At the DFT (PBEsol) level, orthorhombic TiFeO4 (space group No. 21) (uniaxial strain ε = -1.5% along [110]) shows an average volume per atom of 10.7 Å³/atom.
Measurements on Y2Mo2O7 (Fd-3m) find a volume of 12.17 Å³/atom (diffraction). At the DFT (PBEsol) level, Y2Mo2O7 (space group Fd-3m) shows an average volume per atom of 12.1 Å³/atom.
According to DFT (PBEsol), trigonal ZnPbSSe (space group No. 156) has an average volume per atom of 27.5 Å³/atom.
According to SevenNet-l3i5 (machine-learned potential), tetragonal NaScTi2O6 (space group No. 121) has an average volume per atom of 10.9 Å³/atom.
Experimentally, unstrained LiNbO3 (R-3c) has a volume of 10.29 Å³/atom (diffraction). According to PET-MAD-S 1.6 (machine-learned potential), paraelectric LiNbO3 (uniaxial strain ε = +2% along [1-100]) has an average volume per atom of 10.7 Å³/atom.
Experimentally, K2PtF6 (P-3m1) has a volume of 14.81 Å³/atom (diffraction). At the DFT (r2SCAN) level, trigonal K2PtF6 (space group No. 164) shows an average volume per atom of 14.7 Å³/atom.
At the DFT (PBE) level, tetragonal MnCuCd2 (space group No. 123) (-2.4% (001) biaxial strain) shows an average volume per atom of 17.2 Å³/atom.
According to DFT (PBEsol), half-Heusler ThPtSn has an average volume per atom of 25.5 Å³/atom.
At the PET-MAD-S 1.6 (machine-learned potential) level, trigonal CdZnSeTe (space group No. 156) (uniaxial strain ε = -3% along [1-100]) shows an average volume per atom of 28.3 Å³/atom.
Experimentally, unstrained Li3N (P6/mmm) has a volume of 11.36 Å³/atom (diffraction). According to PET-OMAD-S+D3(BJ) (machine-learned potential), alpha-Li3N (+1% (0001) biaxial strain) has an average volume per atom of 10.4 Å³/atom.
According to DFT (PBE), rhombohedral ordered SnS0.5Se0.5 (space group No. 166) (ordered R-3m structure with 12% unlike-atom pairs) has an average volume per atom of 26.7 Å³/atom.
According to DFT (PBEsol), tetragonal Ni2In2SnSb (space group No. 115) has an average volume per atom of 19.6 Å³/atom.